{"compound": "CaB6", "space_group": "Pm-3m", "system": "-0.75% [001] uniaxial strain", "method": "MACE-MPA-0+D3(BJ) (machine-learned potential)", "E_strain [meV per atom]": 0.606, "longitudinal stress in uniaxial tension (+) or compression (−) [GPa]": -2.627}
{"compound": "GeZrN2", "space_group": "R-3m", "method": "SevenNet-l3i5 (machine-learned potential)", "volume [Å³ per atom]": 13}
{"compound": "löllingite-type RuAs2", "system": "[010] axis strained by +1.5%, remaining dimensions unchanged", "method": "PBE", "hole conductivity effective mass (directional harmonic mean) [m_e]": 0.284, "E_strain [meV per atom]": 4.237, "longitudinal stress in uniaxial tension (+) or compression (−) [GPa]": 5.126}
{"compound": "Ti4FeIr2Co", "space_group": "R-3m", "method": "MACE-MPA-0 (machine-learned potential)", "B_0 [GPa]": 182}
{"compound": "Pb2TiZrO6", "space_group": "Amm2", "method": "PBEsol", "remark": "doubtful", "electron effective mass [m_e]": 0.46}
{"compound": "cubic perovskite SrNbO3", "space_group": "Pm-3m", "system": "+2.4% [111] uniaxial strain", "lab value": "unstrained SrNbO3 (Pnma): volume = 13.07 Å³/atom (diffraction)", "method": "PET-OMAD-S (machine-learned potential)", "volume [Å³ per atom]": 13}
{"compound": "2H-VTe2", "space_group": "P63/mmc", "method": "optB88-vdW", "density of states at the Fermi energy [states/eV per atom]": 0.286, "spin polarisation in the vicinity of the Fermi level [%]": -41.52, "largest single-site spin moment (m_max) [μ_B]": 1.101}
{"compound": "monoclinic HfO2", "space_group": "P21/c", "lab value": "formation enthalpy = -1144 kJ/mol (monoclinic)", "method": "LDA", "remark": "doubtful: it includes the strain energy of another functional's geometry", "enthalpy of formation [eV atom⁻¹]": -4.0}
{"compound": "AlB2-type LuB2", "space_group": "P6/mmm", "system": "-1% biaxial strain in the (0001) plane", "method": "LDA", "electronic density of states near the Fermi level (within about 0.2 eV) [states/eV per atom]": 0.303, "⟨v_F⟩ [10⁵ m/s]": 6.759}
{"compound": "Mg3SeTe2", "space_group": "Imm2", "system": "biaxially strained by +1.5% in the (010) plane", "method": "LDA", "remark": "without LO-TO splitting", "ω_max(Γ) [cm^-1]": 285}
{"compound": "AgNiP", "space_group": "Pnma", "method": "r2SCAN", "remark": "doubtful: it includes the strain energy of another functional's geometry", "enthalpy of formation [eV atom⁻¹]": -0.1}
{"compound": "ZrN", "space_group": "P-6m2", "method": "optB86b-vdW", "electronic density of states near the Fermi level (within about 0.2 eV) [states/eV per atom]": 0.762, "⟨v_F⟩ [10⁵ m/s]": 3.118, "relative energy (rocksalt phase = 0) [meV per atom]": 391.1}
{"compound": "CaSrHf2O6", "space_group": "P4/mmm", "method": "SevenNet-l3i5 (machine-learned potential)", "volume [Å³ per atom]": 14}
{"compound": "Sn2Si3Ge5", "space_group": "I-4m2", "system": "-1.6% [110] uniaxial strain", "method": "SevenNet-l3i5 (machine-learned potential)", "volume [Å³ per atom]": 24}
{"compound": "HfVNb2N4", "space_group": "P2/m", "system": "biaxially strained by -0.8% in the (100) plane", "method": "r2SCAN", "electronic density of states near the Fermi level (within about 0.2 eV) [states/eV per atom]": 0.564, "E_strain [meV per atom]": 1.954, "average in-plane stress (tensile positive) [GPa]": -3.439}
{"compound": "Cs2NaAlCl6", "space_group": "Fm-3m", "system": "biaxially strained by -2% in the (001) plane", "method": "PBE+D3(BJ)", "electron effective mass [m_e]": 0.44}